Calculated properties

HSE06 predicts that hexagonal PuCl3 (plutonium trichloride) [P6_3/m] (ε_biax = +4.5% in the (0001) plane) has a largest spin moment on one atom of 4.770 μB.
SCAN+rVV10 predicts that rhombohedral NiO (nickel oxide) [R-3m] has a largest spin moment on one atom of 1.577 μB. As measured, NiO (R-3m) has an ordered moment of 1.8 μB (NaCl type, rhombohedrally distorted, for Ni).
r2SCAN+rVV10 gives tetragonal NaMnSb [P4/nmm] a largest spin moment on one atom of 4.459 μB. Experimentally, it has an ordered moment of 4.08 μB (PbFCl type, for Mn, extrapolated to 0 K).
PBEsol predicts that orthorhombic MgCr2O5 [Cmcm] (remark: doubtful: two programs disagree under PBEsol) has a largest spin moment on one atom of 1.562 μB.
HSE06 gives triclinic Mn3HgTe4 [P1] (-3% strain applied along the [010] axis) a largest spin moment on one atom of 4.476 μB.
SCAN predicts that cubic double perovskite Sr2MnTeO6 (remark: not the ground state) has a largest spin moment on one atom of 2.026 μB.
HSE06 gives rhombohedral KSc2FeO6 [R-3] a largest spin moment on one atom of 2.804 μB.
r2SCAN gives triclinic AgMnInTe3 [P1] a largest spin moment on one atom of 4.461 μB.
SCAN gives monoclinic LiMnO2 [C2/m] (remark: not the ground state) a largest spin moment on one atom of 3.649 μB. Measurements on LiMnO2 (Pmmn) find an ordered moment of 3.69 μB (for Mn, at 11 K, by neutron diffraction, on a powder).
PBEsol+SOC gives TiVSn2O8 [Immm] a largest spin moment on one atom of 0.953 μB and a largest orbital moment on one atom, in size of 0.034 μB.
HSE06+D3(BJ) predicts that V3S2Se3Te [Cm] has a largest spin moment on one atom of 1.242 μB.
PBEsol+SOC gives trigonal AgCuF6 [P312] a largest spin moment on one atom of 0.000 μB.
HSE06 predicts that M'-type gadolinium tantalate (shear strain of +3% between the [010] and [100] directions) has a largest spin moment on one atom of 6.939 μB, an energy relative to the unstrained cell of 2.578 meV/atom and a shear stress of 2.170 GPa.
MN15-L predicts that rhombohedral PdNiF6 [R-3] (shear strain of +2.25% between the [0001] and [11-20] directions) has a largest spin moment on one atom of 1.835 μB.
PBEsol+U predicts that monoclinic Gd3RbK2S6 [C2/m] has a largest spin moment on one atom of 6.867 μB.
HSE06 gives rhombohedral NaOsO3 [R-3c] a largest spin moment on one atom of 1.430 μB. In the lab, NaOsO3 (Pnma) shows an ordered moment of 1 μB (for Os, by neutrons and x-rays).